Calculated properties

With DFT-PBEsol, we obtain for tetragonal Pd$_{5}$TlSe in P4/mmm a volume per atom of 16 Å³ per atom.

With DFT-PBEsol, we obtain for Fe2P-type barium iodide a volume per atom of 40 Å³ per atom. As measured, BaI2 (Pnma) has a volume of 42.18 Å³/atom (diffraction).